Calculated properties

Compound  Space group  System  Functional  Remark  Result  experiment
SiGe₂N₄  #11  (010)-oriented surface, 7.6 Å film  r2SCAN  -  calculated minimum direct band gap 1.319 eV  -
Zn2SSe  P3m1  (11-20) surface, 3.9 Å film  PBEsol  -  surface formation energy 0.3 J m⁻²  -
KMgBi  P4/nmm  (100) surface, 9.7 Å film  r2SCAN  -  CBM depth below vacuum 2.6 eV  -
half-Heusler NiMnSb  F-43m  (110) surface, 10.3 Å film  LDA  -  WF 4.5 eV  -
gallium scandium nitride GaSc₃N₄  #25  Si_Ga, 1 in 4  SevenNet-0 (machine-learned potential)  -  energy of substitution -1.3 eV  -
Li₄H₈O₄I₂BrCl  #6  -  PBEsol  -  average volume per atom 13 Å^3/atom  -
LaSO  #64  -  PBE  -  unit-cell edge length a 13.34 Å; length of lattice vector b 5.958 Å; unit-cell edge length c 5.953 Å; mass density 5.250 g/cm3; ⟨dNN⟩ 2.304 Å; shortest interatomic distance 2.119 Å  a = 13.215, b = 5.943, c = 5.938 Å (diffraction, on the paper's own axes)
K₂Sb₂HfS₆  #147  (101̄0)-oriented surface, 17.6 Å film  B3LYP+D3(BJ)  -  CBM depth below vacuum 2.1 eV  -
SbAsI₆  #146  sheet, 1 layer  PET-OMAD-S+D3(BJ) (machine-learned potential)  -  heat of formation -0.5 eV atom⁻¹  -
zinc-blende aluminum phosphide  -  (110)-oriented surface, 3.9 Å film  HSE06@PBE  -  VBM depth below vacuum 6.5 eV  -
sodium carbide  #142  (110)-oriented surface, 11.8 Å film  r2SCAN  -  CBM depth below vacuum 1.7 eV  -
PbTiSrBaO₆  #25  -  SevenNet-0 (machine-learned potential)  -  bulk modulus B 90 GPa  -
CrAu3  Pm-3m  -  PBEsol  -  unit-cell edge length a 4.042 Å; mass density 16.16 g/cm3; ⟨dNN⟩ 2.858 Å; shortest interatomic distance 2.858 Å  -
tin silicide SnSi₅  #119  Sb_Sn, 1 in 5  r2SCAN  doubtful: it includes the strain energy of another functional's geometry  energy of substitution 0.5 eV  -
alpha-PbO2-type tin dioxide  -  (100)-oriented surface, 4.7 Å film  r2SCAN  -  CBM depth below vacuum 6.4 eV  SnO2 (P42/mnm): electron affinity 4.8 eV
Ge₂TeSe  #160  (112̄0)-oriented surface, 8.1 Å film  PBEsol  -  VBM depth below vacuum 4.7 eV  -
zinc-blende tin carbide  #216  Hᵢ⁰, 32-atom cell  LDA  -  maximum displacement of a host atom from its unrelaxed position 0.650 Å  -
rubidium sulfide  -  (111) film, about 9 Å thick, with Cs for the outermost Rb  HSE06@PBE  -  CBM depth below vacuum 0.8 eV  -
RuCoSi2  P21  (001) surface, 9.1 Å film  PBEsol  -  ⟨dNN⟩ 2.325 Å; vertical distance between the film's topmost and bottommost nuclei 7.569 Å; shortest interatomic distance 2.263 Å  -
vulcanite CuTe  Pmmn  sheet, 2 layers  r2SCAN+D3(BJ)  -  WF 4.7 eV  -
rhombohedral indium oxide  -  (0001)-oriented surface, 7.2 Å film  HSE06@PBE  -  CBM depth below vacuum 4.6 eV  In2O3 (Ia-3): electron affinity 4.3 eV
titanium vanadium oxide TiVO₃  #161  -  HSE06  not the ground state  calculated widest DOS gap near the Fermi level EF 0.631 eV; calculated energy gap between occupied and unoccupied states 0.631 eV; maximum spin magnetic moment on a single atom 2.410 μB  -
palladium tantalum niobium sulfide PdTaNbS₆  #8  -  r2SCAN+rVV10  -  electronic DOS in a window of about ±0.2 eV centered on the Fermi energy 0.120 states/eV per atom  -
intermetallic MnAu₂  #139  (001)-oriented surface, 8.6 Å film  PBE  doubtful: it includes the strain energy of another functional's geometry  surface formation energy 1.2 J m⁻²  -
Ge₄SOSeTe  #6  -  optB86b-vdW  -  average volume per atom 22 Å^3/atom  -
intermetallic Cs₄Ba₅Na₃  #38  -  LDA  -  electronic DOS in a window of about ±0.4 eV centered on the Fermi energy 1.257 states/eV per atom; enthalpy of mixing ΔH_mix from the P63/mmc end members CsBa₂ and CsNa₂ 31.98 meV per atom  -
palladium cobalt nickel oxide Pd₂Co₃NiO₆  #12  -  PBE  -  shortest interatomic distance 1.872 Å  -
TaP  P-6m2  -  PET-OMAD-S (machine-learned potential)  -  GH 113.0 GPa; E_VRH 284.8 GPa; elastic modulus C11 268.8 GPa; elastic modulus C12 118.4 GPa; elastic modulus C13 166.6 GPa; elastic modulus C33 405.8 GPa  -
Al₃PAs₂  #156  (112̄0)-oriented surface, 9.9 Å film  r2SCAN  -  calculated band gap 1.1 eV  -
α-zirconium nitride iodide  #59  sheet, 2 layers  r2SCAN+D3(BJ)  -  ⟨dNN⟩ 2.419 Å; thickness excluding van der Waals radii 15.83 Å; mean spacing of neighbouring layers 9.508 Å  -
Nb₂Ag₆K₃PS₁₂  #23  -  MACE-MPA-0 (machine-learned potential)  -  average volume per atom 25 Å^3/atom  -
ZrHfSi₂O₈  #119  Ge_Si (site 1 of 2), 1 in 6  HSE06  -  calculated widest DOS gap near the Fermi level EF 6.426 eV; calculated energy gap between occupied and unoccupied states 6.426 eV  -